rhombohedral GaB4N3Sb2 (R3m); PET-MAD-S 1.6 (machine-learned potential); enthalpy of formation 0.36 eV/atom
CoAgAl2 (P4/mmm), +1% uniaxial strain along [001]; MACE-MPA-0 (machine-learned potential); lowest ω_opt(Γ) (< 0 if imaginary) 81.20 cm⁻¹
ε-Cu3Sn (Pmmn), uniaxial strain ε = -1% along [001]; PBEsol; distance from tin to the furthest atom in its first coordination sphere 2.739 angstrom; mean lateral strain ε_lat 0.343 %
rhombohedral Ti4TaC5 (R-3m); GFN1-xTB (tight binding); volume per atom 9.3 A^3/atom
monoclinic SnWO5 (Pm), +1% biaxial strain in (001), no Poisson relaxation; PBEsol; calculated electronic band gap 0.36 eV
Ti2NBr (Pmm2), +1.5% biaxial strain in the (001) plane, other dimensions held; PBE; N(E) within ~0.2 eV of E_F 0.598 states/eV per atom; average Fermi velocity 2.136 10⁵ m/s; energy difference ΔE with respect to the unstrained lattice 5.902 meV per atom; half-trace of the in-plane stress tensor (compression negative) 4.405 GPa
rhombohedral MoSeTe (R3m), biaxial ε_∥ = -2.4%, (0001) plane; LDA; energy difference ΔE with respect to the unstrained lattice 15.80 meV per atom; half-trace of the in-plane stress tensor (compression negative) -4.956 GPa
hexagonal NiFe (P-6m2), +4.5% [1-100]/[0001] shear strain; PBEsol; mean nearest-neighbour distance 2.440 angstrom; shortest Fe–X distance (X in the first shell) 2.440 angstrom; distance from iron to the furthest atom in its first coordination sphere 2.547 angstrom
monoclinic Br2Cl3F3 (Cm), under uniaxial strain of -3.6% in the [010] direction, other dimensions fixed; PET-MAD-S 1.6+D3(BJ) (machine-learned potential); energy difference ΔE with respect to the unstrained lattice 1.861 meV per atom; uniaxial stress σ (positive in tension) -0.837 GPa
inverse perovskite Ba3PbO (Pm-3m), -0.8% biaxial strain in the (001) plane; PBE+D3(BJ); calculated electronic band gap 0.00 eV
trigonal SnPtSe4 (P-3m1); PBE; N(E) within ~0.2 eV of E_F 0.165 states/eV per atom
NbGeSb (P4/nmm), +3% uniaxial strain along [110]; SevenNet-0 (machine-learned potential); energy difference ΔE with respect to the unstrained lattice 9.589 meV per atom; uniaxial stress σ (positive in tension) 5.132 GPa
Ge3S2Se4, freestanding sheet; PBEsol (remark: doubtful); valence band maximum below the vacuum level 5.82 eV
α-CsCl, biaxial ε_∥ = -1%, (111) plane; PBEsol; volume per atom 33.2 A^3/atom; vs expt.: unstrained CsCl (Pm-3m): volume = 34.84 Å³/atom (diffraction)
tetragonal HfZr3S8 (P-42m); SevenNet-l3i5+D3(BJ) (machine-learned potential); volume per atom 20.5 A^3/atom
monoclinic Ga3Al4PAs6 (Cm), biaxial ε_∥ = -1%, (100) plane; PBE; distance from arsenic to the furthest atom in its first coordination sphere 2.496 angstrom; strain along the (100) plane normal 0.524 %
orthorhombic HfO2 (Pca21), uniaxial strain ε = +0.8% along [100]; PET-OMat-S (machine-learned potential) (remark: without LO-TO splitting); top zone-centre optical mode 719 cm⁻¹; vs expt.: unstrained HfO2 (P21/c): highest zone-centre phonon = 773 cm⁻¹ (Raman scattering)
orthorhombic ScInAlN3 (Imm2); AM05; harmonic mean of the directional hole effective masses 0.502 m0
CsKMgS2 (P-4m2); PET-OMAD-S (machine-learned potential); volume per atom 29.6 A^3/atom
monoclinic GeSiO4 (P21/c); SCAN; calculated electronic band gap 3.67 eV
trigonal TaWTi2N4 (P3m1), uniaxial strain ε = +0.8% along [0001]; vdW-DF-cx; N(E) within ~0.4 eV of E_F 0.398 states/eV per atom
Co2Ni3Cu3 (P4mm), +2% biaxial strain in the (110) plane, other dimensions held; PBEsol; spin polarisation in the vicinity of the Fermi level -66.93 %; half-trace of the in-plane stress tensor (compression negative) 7.547 GPa
hexagonal CoSb6Te2 (P-62m), at 4 GPa; LDA; unit cell dimension a 8.097 angstrom; c lattice constant 3.737 angstrom; crystal density 8.177 g/cc; mean nearest-neighbour distance 2.836 angstrom; shortest Te–X distance (X in the first shell) 3.201 angstrom; distance from tellurium to the furthest atom in its first coordination sphere 3.221 angstrom
orthorhombic MnAl6; AM05; N(E) within ~0.4 eV of E_F 0.342 states/eV per atom
tetragonal BiLuAl2O6 (I-42m), at 4 GPa; PBEsol; unit cell dimension a 5.185 angstrom; c lattice constant 7.489 angstrom; crystal density 8.808 g/cc; mean nearest-neighbour distance 1.971 angstrom; mean distance between the lutetium site and the 4 closest atoms 2.273 angstrom
trigonal In8Se3S (P3m1); PBE+D3(BJ); volume per atom 26.1 A^3/atom
ErNbO2 (R-3m); PBEsol; volume per atom 11.8 A^3/atom
trigonal WMoN2 (P3m1); PBEsol; N(E) within ~0.4 eV of E_F 0.398 states/eV per atom
TiNbGe2 (Amm2), +1.5% biaxial strain in the (100) plane, other dimensions held; LDA; total DOS at the Fermi energy 0.531 states/eV per atom; average Fermi velocity 4.981 10⁵ m/s
monoclinic MgSc6HfO12 (C2); PBE; shortest Mg–X distance (X in the first shell) 2.139 angstrom; distance from magnesium to the furthest atom in its first coordination sphere 2.348 angstrom
trigonal ScAl2N3 (P3m1), biaxial ε_∥ = -1%, (0001) plane; PET-OMat-S (machine-learned potential); volume per atom 11.8 A^3/atom
trigonal ZnAl2SiO6 (P-3m1), at 4.5 GPa; PBE+D3(BJ); harmonic mean of the directional hole effective masses 1.368 m0